First-principles data

HSE06@PBE predicts that Sr₃AsBr₃ [Pm3̄m] has a theoretical electronic band gap of 2.4 eV.
GGA-PBE predicts that the neutral H interstitial (Hᵢ) in YScInN₃ [P3m1] (vs. pure elements, 24 atoms/cell) has a defect formation enthalpy ΔH_f of 1.2 eV.
DFT-LDA predicts that a sheet of α-GeSe [Pnma] (3 layers) has a cleavage energy of 0.5 J/m2.
HSE06@PBE predicts that ZrSn₃O₈ [Immm] has a theoretical largest eigenvalue gap in the neighborhood of the Fermi level of 3.523 eV and a theoretical E_gap (HOMO-LUMO) of 3.523 eV.
DFT-LDA gives a 2D form of MgPbO₂ [P4mm] (1L) (remark: doubtful) an IP of 4.4 eV.
PET-OMat-S (machine-learned potential) predicts that PdNiAg₂ [Pmmm] has a heat of formation of 0.1 eV/atom.
GGA-PBEsol predicts that the (110) facet of TiNbCN [P4/mmm] (film thickness 6.5 Å) has a workfunction of 3.4 eV.
PBE+D3(BJ) gives Bi substituting for Se in 1T-PtSe2 [P-3m1] (1 in 18) a ΔE_sub of 0.3 eV.
HSE06@PBE gives a sheet of 1T-SnSe2 [P-3m1] (3 layers) a theoretical electronic band gap of 1.2 eV. In experiments on bulk SnSe2 (P-3m1), the band gap is 1.2 eV (300 K, optical absorption).
GGA-PBE predicts that LaYTa2O8 [C2] has a CBM effective mass of 1.36 m0.
LDA (VWN) gives InGaS2 [R3m] a CBM effective mass of 0.14 m0.
HSE predicts that the (100) facet of HfZrSe₄ [I4̄m2] (film thickness 5.3 Å) has an IP of 6.4 eV.
GGA-PBEsol predicts that HfNbCN [P6̄m2] has a cell length a of 3.101 Å and a lattice parameter c of 10.77 Å.
GGA-PBE gives In replacing Sn (InSn) in Nb₆PbSn [Pm3̄] (1 out of 4) (remark: doubtful) an average DOS within approximately ±0.4 eV of the Fermi level of 1.104 states/eV per atom.
TPSS gives a neutral Cu self-interstitial (Cuᵢ) in AuCuO [Cmme] (vs. pure elements, 24 atoms/cell) (remark: doubtful: it includes the strain energy of another functional's geometry) a defect formation enthalpy ΔH_f of 1.2 eV.
GGA-PBEsol predicts that the (11-20) surface of CdHgZnSe3 [P3m1] (8.4 Å film) has a mean nearest-neighbor separation of 2.502 Å, a film thickness (nucleus to nucleus) of 7.075 Å and a shortest nearest-neighbor distance of 2.387 Å.
GGA-PBEsol gives a neutral O interstitial in rutile VO2 [P42/mnm] (24-atom cell) a largest displacement of a host atom of 0.680 Å.
GGA-PBEsol gives a film, in (100) orientation, of SiO₂ (silica) (thickness: approx. 8 Å) an IP of 8.6 eV.
PBE+D4 predicts that Al₄BSbAs₄ [Imm2] (remark: doubtful: it includes the strain energy of another functional's geometry) has a heat of formation of -0.2 eV/atom.
rSCAN gives the (001) facet of β-TaNO (film thickness 5.1 Å) (remark: doubtful: it includes the strain energy of another functional's geometry) a surface energy per unit area of 1.6 J/m2.
HSEsol gives the (112̄0) facet of SnSi₃ [P3m1] (slab thickness 8.0 Å, H-passivated) a theoretical lowest direct bandgap of 2.479 eV.
PET-OMAD-S (machine-learned potential) gives the (112̄0) facet of Ga₂AlPSb₂ [P3m1] (film thickness 8.4 Å) a surface energy per unit area of 0.5 J/m2.
PW91 gives the (001) surface of Ni2Cu3 [C2/m] (10.6 Å film) (remark: doubtful: it includes the strain energy of another functional's geometry) a surface energy per unit area of 2.5 J/m2.
r²SCAN+D3(BJ) predicts that a sheet of In2SeS [Pm] (2 layers) has an E_vac − E_CBM of 4.4 eV.